Calculated properties

Formula & Symmetry & System & Functional & Calculated band gap [eV] & measured \\
\hline
tetragonal ordered Ti0.5Zr0.5O2 & I-4m2, no. 119 & - & PBE & 2.22 & Ti0.5Zr0.5O2 (alloy, Pbcn): band gap = 3.65 eV (diffuse reflectance at room temperature) \\
tetragonal AgFSSr & P4/nmm, no. 129 & - & HSE06@PBE & 2.31 & - \\
frankdicksonite (barium difluoride) & - & (111) surface plane, film 14.5 angstroms in thickness & HSE06 & 7.77 & bulk BaF2 (Fm-3m): band gap = 10.59 eV \\
monoclinic Al5As3InP3 & Cm, no. 8 & - & PBEsol & 1.17 & - \\
orthorhombic ordered Ge0.5Si0.5O2 & C2221, no. 20 & - & r²SCAN & 5.23 & - \\
cubic AgCu3I4 & P-43m, no. 215 & - & PBE0 & 3.25 & - \\
rock-salt MgS & Fm-3m & (001) surface, 15.5 Å film & HSE06@PBE & 3.89 & - \\
monoclinic Cd2Cu4SSn2Te7 & Cm, no. 8 & - & PBEsol & 0.00 & - \\